First-principles data

CrScSr3O6 [R-3c] by r2SCAN+U -> theoretical VBM–CBM gap 3.3 eV
Ba3BO3As [P6_3/mmc] by Boltzmann equation in the hybrid HSE06 -> relative coherence contribution to the lattice thermal conductivity at 300 K (HSE06) 9.93 %, ratio of maximum to minimum directional lattice thermal conductivity at 300 K from the Boltzmann transport equation with HSE06 1.32, smallest principal value of the HSE06 BTE lattice thermal conductivity tensor at 300 K 1.18 W/mK, average frequency-normalised phonon broadening at 300 K at the HSE06 level 4.4 %, average lattice thermal conductivity at 300 K from the Boltzmann transport equation (HSE06) 1.43 W/mK
PdK2As2 [Cmcm] by HSE06 -> theoretical direct gap E_g^dir 1.59 eV
SnAg7 [Fm-3m] by r2SCAN+rVV10, from the optical spectrum -> ω_p,intra 6.37 eV
Bi2TeS2 [R3m] by r2SCAN+rVV10 -> bulk modulus K 34 GPa
Sn12SrNa10 [I-43m] by r2SCAN+rVV10 -> ΔE_f -0.3 eV per atom
In5CdPm6 [Immm] by Meep, on r2SCAN -> polarization extinction ratio (PER) of the wire grid at 248 nm 17.5 dB, wire-grid polarizer transmittance at 248 nm 41 %
HgCu2SiTe2Se2 [C2] by r2SCAN+rVV10 -> ΔE_f -0.2 eV per atom
MnTc2Si [Fm-3m] by r2SCAN -> magnetization M 0.0 μB per atom
Sn2Ti3O10 [Cmm2] by HSE06 -> theoretical direct gap E_g^dir 3.40 eV, theoretical E_g^SOC 3.41 eV
Heusler Co2ZrSn [Fm-3m] by r2SCAN -> ΔE_f -0.4 eV per atom
Li2PdIn [F-43m], (110) surface by r2SCAN+rVV10 -> surface formation energy 1.1 J m⁻²
FeCaBaN2 [C2/m] by HSE06 -> theoretical VBM–CBM gap 1.7 eV
Sc4GaS3 [P63/mmc], element: Ga, at: M by a learned potential, harmonic, on a structure that the potential relaxed and DFT didn't -> lowest zone-center optical phonon frequency (MLIP, imaginary shown as negative) 56 cm-1, highest Γ-point phonon frequency without LO-TO splitting (machine-learning potential) 356 cm-1, lowest cell-doubling zone-boundary phonon frequency (MLIP, imaginary modes shown as negative) 29 cm-1, most negative phonon frequency (MLIP, 0 if no imaginary modes) 0 cm-1, phonon ω_max (MLIP) 361 cm-1, average vibrational frequency calculated with a machine-learned force field 225 cm-1
NbFe3Ni12 [Im-3m], (111) surface by r2SCAN -> surface formation energy 2.3 J m⁻²
Cd4SeS3 [R3m] by r2SCAN -> magnetization M 0.0 μB per atom
CNI [R3m] by HSE06+D3 -> maximum phonon frequency ω_max at Γ (HSE06, no NAC) 2273 cm-1 [experiment: highest zone-centre phonon = 2172 cm⁻¹ (78 K, Raman)]
chalcopyrite AgGaS2 [I-42d] by Boltzmann equation in r2SCAN+rVV10 -> wave-like tunneling fraction of the lattice thermal conductivity at 300 K from the Boltzmann transport equation with r2SCAN 13.45 %, lattice thermal conductivity anisotropy ratio κ_max/κ_min at 300 K (BTE, r2SCAN) 1.17, lowest directional κ_L at 300 K (r2SCAN, phonon BTE) 0.85 W/mK, mean ratio of phonon line width to phonon frequency at 300 K (DFT-BTE, r2SCAN) 3.51 %, lattice thermal conductivity (κ_xx + κ_yy + κ_zz)/3 at 300 K (r2SCAN, BTE) 0.94 W/mK [experiment: thermal conductivity = 1.4 W/(m K) (chalcopyrite)]
BaBAsO5 [P3_121] by harmonic phonons in HSE06 (as a correction to r2SCAN's) -> average vibrational frequency calculated with the HSE06 hybrid functional 466 cm-1, ZPE (HSE06) 86.7 meV/atom, wavenumber of the softest cell-doubling phonon with the HSE06 hybrid functional (negative when imaginary) 51 cm-1, highest HSE06 phonon frequency 1143 cm-1, HSE06-calculated single-axis √⟨u²⟩ of Ba at T = 0 K 0.0384 Å, HSE06 mean force constant of Ba 90.6 N/m
Mn5Ge3 [P6_3/mcm] by r2SCAN -> magnetization M 1.9 μB per atom [experiment: saturation moment per atom = 1.56 μB (D8_8, 0 K)]
SnNiF6 [R-3] by r2SCAN+U -> theoretical direct gap E_g^dir 4.54 eV
Cu2Gd [Imma] by r2SCAN -> maximum local moment m_max 7.12 μ_B, magnetization 0.00 T, absolute value of the spin polarization at E_F 0.00 %, energy change from FM to the most stable non-FM ordering -7 meV per magnetic atom
B1 BaS by r2SCAN -> largest principal value of the r2SCAN BTE lattice thermal conductivity tensor at 300 K 7.59 W/mK
(11-20) Th2Zn17-type Fe17Y2 surface by r2SCAN -> surface formation energy 2.1 J m⁻²
Sc3AsTe3 [P2_1/m] by r2SCAN+rVV10 -> density 5.28 g cm⁻³, ΔE vs. competing phases 48 meV/atom, cohesive energy per atom 4.76 eV per atom, D(E_F) 0.11 per eV per atom
Sn2ZnCdAs4 [I-4] by Boltzmann equation in r2SCAN+rVV10 -> lattice thermal conductivity anisotropy ratio κ_max/κ_min at 300 K (BTE, r2SCAN) 1.00, lowest directional κ_L at 300 K (r2SCAN, phonon BTE) 10.16 W/mK, mean relative phonon linewidth at 300 K (dispersion-corrected r2SCAN) 1.3 %, lattice thermal conductivity (κ_xx + κ_yy + κ_zz)/3 at 300 K (r2SCAN, BTE) 10.16 W/mK
(101) Ga4CoSr surface [Pmma], no spin by r2SCAN -> surface formation energy 1.1 J m⁻²
InGd3O6 [Ia-3] by r2SCAN with the gap of HSE06, with independent particles -> extinction coefficient k of the film at 193 nm 0.54, refractive index n of the film at 193 nm 2.56
Ca4RuO6 [R-3c] by Meep, on r2SCAN with the gap of HSE06 -> polarization extinction ratio (PER) of the wire grid at 365 nm 2.4 dB, wire-grid polarizer transmittance at 365 nm 88 %
TiSr7N6 [Pbcn] by AMSET (on r2SCAN's bands) -> electron drift mobility in the photodiode 30.1 cm² V⁻¹ s⁻¹, mobility μ_p of holes in the photodiode material 0.9 cm² V⁻¹ s⁻¹
monoclinic Cu2GeS3 by TASK -> theoretical TASK lowest direct band gap minus fundamental band gap 0.00 eV
MgAg2GeSe4 [I-4] by r2SCAN+rVV10 -> G 12 GPa, Young modulus 34 GPa